DFT results

ThRh$_2$ (P6$_3$/mmc), under an applied pressure of 3 GPa by DFT-r2SCAN → average DOS within approximately ±0.2 eV of the Fermi level 0.246 states/eV per atom
PbSi$_3$C$_2$Ge$_2$ (Cm) by LAK → average DOS within approximately ±0.2 eV of the Fermi level 0.218 states/eV per atom
ordered Ba$_{0.5}$Sr$_{0.5}$RuO$_3$ (Amm2), +0.5% [001] uniaxial strain by DFT-PBEsol → average DOS within approximately ±0.2 eV of the Fermi level 0.648 states/eV per atom, strain energy per atom 0.138 meV atom⁻¹, uniaxial stress (+ tensile, − compressive) 0.838 GPa
NbWMo$_6$ (Pmmm), +3.6% [100] uniaxial strain by DFT-PBEsol → average DOS within approximately ±0.2 eV of the Fermi level 0.544 states/eV per atom
ZrTaTi2Si4 (Pmm2), at 12 GPa by DFT-PBEsol → average DOS within approximately ±0.2 eV of the Fermi level 0.499 states/eV per atom
SrAgNiAs$_2$ (I-4m2), biaxially strained by +2% in the (001) plane by DFT-PBE → average DOS within approximately ±0.2 eV of the Fermi level 0.356 states/eV per atom, strain energy per atom 4.051 meV atom⁻¹, mean biaxial stress (tension positive) 1.610 GPa
NbWGe2Si2 (Cm), +2% biaxial strain in the (001) plane by PBE+SOC → average DOS within approximately ±0.2 eV of the Fermi level 0.269 states/eV per atom
L12 ScAl3 (Pm-3m) by DFT (LDA) → average DOS within approximately ±0.2 eV of the Fermi level 0.300 states/eV per atom, isotropic shear modulus μ (Hill approximation) 77.68 GPa, Young's modulus (Voigt–Reuss–Hill average) 182.4 GPa, elastic stiffness c11 193.1 GPa, elastic stiffness c12 43.45 GPa, elastic stiffness c44 79.63 GPa [experiment: shear modulus 68 GPa, Young's modulus 166 GPa (295 K)]
L10 NiZn (P4/mmm), -2.4% biaxial strain in the (001) plane, other dimensions held by DFT-PBEsol → average DOS within approximately ±0.2 eV of the Fermi level 0.305 states/eV per atom, average Fermi velocity 7.419 10⁵ m/s
Re$_3$Se$_5$Te, free-standing 2D crystal by vdW-DF-cx → average DOS within approximately ±0.2 eV of the Fermi level 0.381 states/eV per atom
TiTa (Pm-3m) by SCAN → average DOS within approximately ±0.2 eV of the Fermi level 1.897 states/eV per atom, average Fermi velocity 3.967 10⁵ m/s
AlBNP (P3m1) by DFT-r2SCAN → average DOS within approximately ±0.2 eV of the Fermi level 0.197 states/eV per atom